Crystal  Symmetry  Case  Functional  Remark  Result  experiment
SnZnS2  R3m  +1.2% biaxial strain in the (0001) plane  rev-vdW-DF2  doubtful  c-axis lattice parameter 23.12 Å; εzz (z normal to the (0001) plane) -0.555 %  -
K2CaH2Cl2  P4/mmm  -  PBE+D3(BJ)  doubtful  c-axis lattice parameter 9.327 Å  -
Zn4Ta2O9  P-3c1  +1% biaxial strain in the (10-10) plane  LDA  -  c-axis lattice parameter 14.15 Å; D_calc 7.932 g/cm3; smallest first-neighbour distance of tantalum 1.886 Å; longest Ta–X distance (X = first-shell neighbor) 2.133 Å; εzz (z normal to the (10-10) plane) -0.984 %  -
Nb4VC5  R-3m  +1% biaxial strain in the (11-20) plane  GGA-PBEsol  -  c-axis lattice parameter 38.24 Å; D_calc 7.477 g/cm3; average distance from each atom to its closest neighbor 2.188 Å; smallest first-neighbour distance of niobium 2.213 Å; longest Nb–X distance (X = first-shell neighbor) 2.243 Å; εzz (z normal to the (11-20) plane) -0.641 %  -
Zn2HfGeO6  R3  -  GGA-PBEsol  doubtful  c-axis lattice parameter 13.75 Å; avg. NN distance at the Hf site (6 neighbors) 2.074 Å  -
Ba2CaWS6  I4/m  +3% biaxial strain in the (100) plane  GGA-PBEsol  -  c-axis lattice parameter 10.56 Å; D_calc 4.578 g/cm3; average distance from each atom to its closest neighbor 2.568 Å; smallest first-neighbour distance of barium 3.152 Å; longest Ba–X distance (X = first-shell neighbor) 3.553 Å; εzz (z normal to the (100) plane) -2.898 %  -
T2-V5B2Si  -  +1.6% biaxial strain in the (100) plane  r²SCAN  -  c-axis lattice parameter 10.88 Å; D_calc 5.556 g/cm3; average distance from each atom to its closest neighbor 2.180 Å; smallest first-neighbour distance of silicon 2.469 Å; longest Si–X distance (X = first-shell neighbor) 2.720 Å; εzz (z normal to the (100) plane) -0.679 %  unstrained V5B2Si (I4/mcm): a = 5.81, c = 10.79 Å (diffraction)
matlockite-type NdOCl  -  +1% uniaxial strain along [100]  GGA-PBEsol  -  c-axis lattice parameter 6.668 Å; D_calc 6.171 g/cm3; average distance from each atom to its closest neighbor 2.545 Å; smallest first-neighbour distance of chlorine 3.049 Å; longest Cl–X distance (X = first-shell neighbor) 3.996 Å; avg. transverse strain εT -0.304 %  unstrained NdOCl (PbFCl type, P4/nmm): a = 4.018, c = 6.782 Å